First-principles data

At the PBEsol level, orthorhombic calcium titanate shows a calculated direct gap Eg,dir of 2.465 eV. Experimentally, it has a smallest direct gap of 3.5 eV (orthorhombic perovskite, Gamma-Gamma, approximate). At the PBEsol level, Ru2IrNi in Pmm2, no. 25 (+1.5% uniaxial strain along [100], other dimensions held) shows an average distance from each atom to its closest neighbor of 2.579 Å, a minimum first-shell distance around Ir of 2.566 Å and a maximum first-shell bond length around iridium of 2.724 Å. According to PBEsol, tetragonal barium peroxide in I4/mmm, no. 139 (+2% uniaxial strain along [100]) has an average volume per atom of 16.1 Å³/atom. Experimentally, unstrained BaO2 (I4/mmm) has a volume of 16.33 Å³/atom (diffraction). At the PBEsol level, tin disulfide in Fd-3m, no. 227 shows an average volume per atom of 23.0 Å³/atom.